## Cd3SSeTe (P3m1)
r²SCAN results
volume: 29.7 Å³ per atom

## wurtzite gallium monophosphide (P6₃mc)
PET-MAD-S 1.6 (machine-learned potential) results
volume: 20.2 Å³ per atom
experiment: GaP (F-43m): volume 20.24 Å³/atom (diffraction)

## Ge₂SiC (R3m), P = 6 GPa
PBE results
volume: 15.2 Å³ per atom

## SnSiO₄ (P2), (100) in-plane biaxial strain of +2.4%
PBEsol results
volume: 14.4 Å³ per atom